{"compound": "CaHI", "space_group": "P63/mmc", "method": "WC", "calculated bandgap [eV]": 2.7}
{"compound": "PbCsCl2Br perovskite", "space_group": "P4/mmm", "method": "LDA", "conduction-band effective mass [m_0]": 0.20}
{"compound": "TiPbO3", "space_group": "P4mm", "method": "PBE+SOC", "remark": "doubtful", "conduction-band effective mass [m_0]": 0.72}
{"compound": "InGaBi2", "space_group": "P4/mmm", "method": "r2SCAN", "calculated density [g/cc]": 9.104, "avg. NN distance rNN [Å]": 3.263, "a-axis lattice constant [Å]": 3.937, "unit-cell edge length c [Å]": 7.089, "mean distance d_avg of the 9 nearest atoms from the Bi site [Å]": 3.297}
{"compound": "TaSbO5", "space_group": "I4mm", "system": "at 12 GPa", "method": "PBE0@PBE", "calculated direct gap Eg,dir [eV]": 4.512}
{"compound": "rutile (TiO2)", "method": "GW (G0W0@PBE)", "calculated bandgap [eV]": 3.2, "experimental value": "band gap = 3.05 eV (rutile)"}
{"compound": "Zr3HfO8", "space_group": "P-4m2", "method": "HSE03", "calculated bandgap [eV]": 5.5}
{"compound": "Ta2TiC2Si", "space_group": "P-3m1", "method": "PBEsol", "calculated bandgap [eV]": 0.0}
{"compound": "CsICl2", "space_group": "R-3m", "system": "shear strain of +4.5% between the [0001] and [1-100] directions", "method": "PBE+D3", "remark": "without LO-TO splitting", "top zone-centre optical mode [1/cm]": 248}
{"compound": "ZnMg6S7", "space_group": "R-3m", "method": "PBE", "harmonic mean of the directional hole effective masses [m_0]": 0.928}
{"compound": "wurtzite ZnS", "space_group": "P63mc", "method": "LDA", "lowest zone-center optical phonon frequency (negative if imaginary) [1/cm]": 70.42, "direction-averaged optical dielectric constant": 6.054, "experimental value": "ZnS (phase not stated): electronic permittivity = 5.14 (298 K)"}
{"compound": "Zn2SeS", "space_group": "P3m1", "method": "PBE", "harmonic mean of the directional hole effective masses [m_0]": 0.327}
{"compound": "AlAgPtMn", "space_group": "F-43m", "method": "LDA", "average DOS within approximately ±0.2 eV of the Fermi level [states/eV per atom]": 0.504, "mean Fermi speed [10⁵ m/s]": 5.371, "spin polarisation of the electronic states near the Fermi level [%]": -29.88, "largest on-site spin moment [Bohr magnetons]": 3.376}
{"compound": "FeMnTe2", "space_group": "P-3m1", "method": "PET-OMat-S (machine-learned potential)", "E_f [eV/atom]": 0.0}
{"compound": "NbTa2TiC4", "space_group": "C2/m", "method": "r2SCAN", "a-axis lattice constant [Å]": 10.41, "lattice parameter b [Å]": 3.143, "unit-cell edge length c [Å]": 5.440, "calculated density [g/cc]": 10.44, "avg. NN distance rNN [Å]": 2.202, "conventional unit cell angle β [deg]": 100.1}
{"compound": "SrBa3O4", "space_group": "Pm-3m", "system": "uniaxial strain ε = +1.5% along [001]", "method": "optB88-vdW", "harmonic mean of the directional hole effective masses [m_0]": 0.941, "strain energy per atom [meV atom⁻¹]": 1.881, "longitudinal stress in uniaxial tension (+) or compression (−) [GPa]": 1.865}
{"compound": "ferroelectric orthorhombic HfO2", "system": "(010) plane strained biaxially by +2.4%, remaining dimensions unchanged", "method": "PBEsol", "remark": "without LO-TO splitting", "top zone-centre optical mode [1/cm]": 713, "experimental value": "unstrained HfO2 (monoclinic, P21/c): highest zone-centre phonon = 774 cm⁻¹ (highest Raman-active mode, Raman spectroscopy)"}
{"compound": "NbTa3O8", "space_group": "P4/mmm", "method": "rSCAN", "calculated bandgap [eV]": 0.0}
{"compound": "Nb2O5", "space_group": "Pmmn", "method": "revTPSS", "remark": "doubtful: it includes the strain energy of another functional's geometry", "total energy with respect to the I4/mmm structure [meV atom⁻¹]": -135.4}
{"compound": "RuK2Cl3Br3", "space_group": "R3m", "system": "under biaxial strain of +1% in the (0001) plane", "method": "revPBE", "net magnetization [μ_B/atom]": 0.2}
{"compound": "FeB", "space_group": "Pnma", "method": "PBEsol", "a-axis lattice constant [Å]": 5.315, "lattice parameter b [Å]": 2.941, "unit-cell edge length c [Å]": 3.958, "calculated density [g/cc]": 7.157, "avg. NN distance rNN [Å]": 1.955, "shortest bond length from B to its first coordination sphere [Å]": 1.793, "experimental value": "a = 5.505 Å (powder XRD, on the paper's own axes), density = 6.75 g/cm³"}
{"compound": "A15 IrMo3", "system": "under biaxial strain of -1.5% in the (110) plane", "method": "r2SCAN", "calculated density [g/cc]": 13.14, "avg. NN distance rNN [Å]": 2.540, "shortest bond length from Ir to its first coordination sphere [Å]": 2.749, "d_max from Ir to its first coordination shell [Å]": 2.804, "out-of-plane strain ε⊥ for the (110) orientation [%]": 1.585}
{"compound": "CdMgCl4", "system": "sheet", "method": "PBE", "avg. NN distance rNN [Å]": 2.560, "vertical distance between the top and bottom atoms [Å]": 2.860, "a-axis lattice constant [Å]": 3.774, "lattice parameter b [Å]": 6.583, "mean distance d_avg of the 6 nearest atoms from the Mg site [Å]": 2.546}
{"compound": "Ag3Sb", "space_group": "P-6m2", "system": "under biaxial strain of +1% in the (0001) plane", "method": "AM05", "remark": "doubtful", "average DOS within approximately ±0.2 eV of the Fermi level [states/eV per atom]": 0.354, "mean Fermi speed [10⁵ m/s]": 9.566}
{"compound": "Ti2YLaO6", "space_group": "Fm-3m", "method": "SevenNet-0 (machine-learned potential)", "mean atomic volume [Å³/atom]": 12}
{"compound": "SiSn", "space_group": "R-3m", "method": "PBE", "average DOS within approximately ±0.2 eV of the Fermi level [states/eV per atom]": 0.233, "mean Fermi speed [10⁵ m/s]": 4.513}
{"compound": "Cu2Ba2PSb", "space_group": "P-6m2", "system": "under biaxial strain of +1% in the (0001) plane", "method": "PET-OMat-S (machine-learned potential)", "mean atomic volume [Å³/atom]": 27}
{"compound": "AlInSc3N5", "space_group": "Cm", "method": "PET-OMAD-S+D3(BJ) (machine-learned potential)", "mean atomic volume [Å³/atom]": 11}
{"compound": "NbNaO3", "space_group": "Amm2", "method": "PBE0@PBE", "calculated direct gap Eg,dir [eV]": 5.484, "experimental value": "NbNaO3 (Pbcm): smallest direct gap = 4.45 eV (295 K, spectroscopic ellipsometry)"}
{"compound": "Ni3Pt3ZrHf", "space_group": "P63/mmc", "method": "PBE", "mean atomic volume [Å³/atom]": 15}
{"compound": "Ru8Nb4TaTi3", "space_group": "P4mm", "method": "PET-OMat-S (machine-learned potential)", "lowest zone-center optical phonon frequency (negative if imaginary) [1/cm]": 32.58}
{"compound": "Ce", "space_group": "Fm-3m", "system": "initial symmetry C2/m", "method": "SCAN", "average DOS within approximately ±0.4 eV of the Fermi level [states/eV per atom]": 1.944}